{"compound": "CrSnO4", "space_group": "I-4m2", "method": "BEEF-vdW", "magnetization M [μB per atom]": 0.3}
{"compound": "(110) MnAuAg surface", "space_group": "I4mm", "system": "11.7 Å thick film", "method": "DFT (r2SCAN)", "magnetization M [μB per atom]": 1.5}
{"compound": "ScMnPt2", "space_group": "I4/mmm", "system": "(100) surface, 8.2 Å film", "method": "hybrid DFT (HSE06)", "magnetization M [μB per atom]": 1.2}
{"compound": "Ni5Si", "space_group": "Cmmm", "method": "DFT (PBEsol)", "magnetization M [μB per atom]": 0.1}
{"compound": "(110) NbMnFeAl surface", "space_group": "F-43m", "system": "4.2 Å thick film", "method": "DFT (LDA)", "magnetization M [μB per atom]": 0.6}
{"compound": "(010) Fe4Co surface", "space_group": "Fmmm", "system": "5.9 Å thick film", "method": "DFT (PBEsol)", "magnetization M [μB per atom]": 2.4}
{"compound": "CsYMnBr6", "space_group": "P312", "system": "(11-20) surface, 3.5 Å film", "method": "DFT (PBEsol)", "magnetization M [μB per atom]": 0.6}
{"compound": "Sc4FeRh3", "space_group": "I4/mmm", "system": "(100) surface, 11.2 Å film", "method": "hybrid DFT (HSE06)", "magnetization M [μB per atom]": 0.2}
{"compound": "PrCuSb2", "space_group": "P4/nmm", "method": "DFT (PBEsol)", "magnetization M [μB per atom]": 0.5, "expt.": "saturation moment per atom 0.35 μB (layered tetragonal, single crystal, in a saturating field, along c, 3 K, SQUID magnetisation)"}
{"compound": "Ru2Co3", "system": "(001)-oriented film, ~13 Å slab cut parallel to {110} of the cubic parent structure, with Cu occupying the outermost Ru sites", "method": "DFT (PBEsol)", "magnetization M [μB per atom]": 0.9}
{"compound": "V2SnPt2Se10", "space_group": "Cm", "system": "2D form, 1-layer slab", "method": "HSE06+D3(BJ)", "magnetization M [μB per atom]": 0.1}
{"compound": "Co3Pt4Ni2", "system": "(100) film, about 8 Å thick (on the ordered crystal's own axes), with Al for the outermost Pt", "method": "DFT (PBEsol)", "magnetization M [μB per atom]": 0.8}
{"compound": "DyAgSb2", "space_group": "P4/nmm", "method": "DFT (r2SCAN)", "magnetization M [μB per atom]": 1.2, "expt.": "saturation moment per atom 2.525 μB (in a saturating field, in the basal plane, 2 K, magnetisation)"}
{"compound": "Ti5Ga3", "space_group": "I4/mcm", "method": "DFT (PBEsol)", "magnetization M [μB per atom]": 0.2}
{"compound": "FePt2Zn", "space_group": "P4/mmm", "method": "DFT (LDA)", "magnetization M [μB per atom]": 0.8}
{"compound": "ScTi5Co6", "space_group": "Immm", "method": "DFT (r2SCAN)", "magnetization M [μB per atom]": 0.4}